First-principles data

At the LDA level, alpha-iron shows an elastic constant C12 of 196.6 GPa, an elastic constant C44 of 153.0 GPa and a largest spin moment on one atom of 2.013 μB. When it is measured, the C12 is 136 GPa (single crystal, 300 K), the C44 is 116.6 GPa (bcc, single crystal, 300 K, adiabatic) and the ordered moment is 2.18 μB (for Fe, net of 3d and 4s parts, neutron diffraction).
According to LDA, FeAl (Pm-3m) has an elastic constant C12 of 151.9 GPa, an elastic constant C44 of 158.9 GPa, a largest spin moment on one atom of 0.674 μB, a Poisson's ratio (Hill average) of 0.255, a longitudinal speed of sound in a polycrystal of 7.691 km/s and a transverse speed of sound in a polycrystal of 4.409 km/s. When it is measured, the ordered moment is 0 μB (for Fe).